Simulation summary

Task: estimate the DFT (PBEsol) result for TiGe (space group Pnma) (same cell size and shape as TiSi) (remark: doubtful).
Answer: electron-phonon coupling constant λ 0.089 and average distance an electron travels between collisions at 300 K 19.96 nm

Q: What does PET-OMat-S (machine-learned potential) give for VCuSe$_2$ (space group P6$_3$mc)?
A: The elastic constant C$_{44}$ is 42.15 GPa, the Poisson's ratio (Voigt–Reuss–Hill average) is 0.307, the longitudinal sound velocity v$_l$ (polycrystalline) is 4.943 km/s, the aggregate shear-wave velocity V$_S$ is 2.610 km/s and the θ$_D$ from the mean sound velocity is 333.4 K.

Q: What does HSE06 hybrid DFT give for Zn$_3$S$_2$Se (space group I$\bar{4}$m2)?
A: The calculated E$_{gap}$ is 2.95 eV.

Task: estimate the r²SCAN+SOC result for AuInS$_2$ (space group P$\bar{4}$m2).
Answer: volume 24.0 A^3/atom

Task: estimate the r2SCAN meta-GGA result for MgCd$_3$HgTe$_5$ (space group R3m).
Answer: a 4.631 Å, lattice constant c 56.56 Å, crystal density 5.692 g/cm^3 and mean distance to the closest neighbouring atom 2.827 Å

Task: estimate the PBEsol+D3(BJ) result for KHI$_2$ (space group I4/mcm) ((001) in-plane biaxial strain of +3%).
Answer: volume 31.5 A^3/atom

Q: What does r2SCAN meta-GGA give for WAl$_3$ (space group Pm$\bar{3}$m) (same cell size and shape as TiAl$_3$) (remark: without LO-TO splitting)?
A: The ω$_{max}$(Γ) is 340 cm^-1.

Task: estimate the HSE06 hybrid DFT result for Nb$_4$C$_2$PS (space group P$\bar{6}$m2).
Answer: density of electronic states g(E) within roughly 0.2 eV on either side of the Fermi level 0.314 states/eV per atom

Task: estimate the HSE06 hybrid DFT result for Hf$_2$TiC$_3$ (space group I4/mmm).
Answer: calculated E$_{gap}$ 0.00 eV

Task: estimate the PET-OMat-S (machine-learned potential) result for LaPtNiGa (space group R3m).
Answer: modulus of rigidity (Hill average) 29.70 GPa, VRH Young's modulus 79.86 GPa, elastic constant C$_{11}$ 154.3 GPa, elastic constant C$_{12}$ 70.32 GPa, elastic constant C$_{13}$ 59.95 GPa and elastic constant C$_{33}$ 102.1 GPa

Task: estimate the r2SCAN meta-GGA result for Sr2FeWO6 (space group Fm-3m).
Answer: volume 12.4 A^3/atom
As measured, Sr2FeWO6 (P21/c) has a volume of 12.57 Å³/atom (diffraction).

Task: estimate the AM05 result for Cu$_2$IrAg (space group P4/mmm).
Answer: density of electronic states g(E) within roughly 0.2 eV on either side of the Fermi level 0.598 states/eV per atom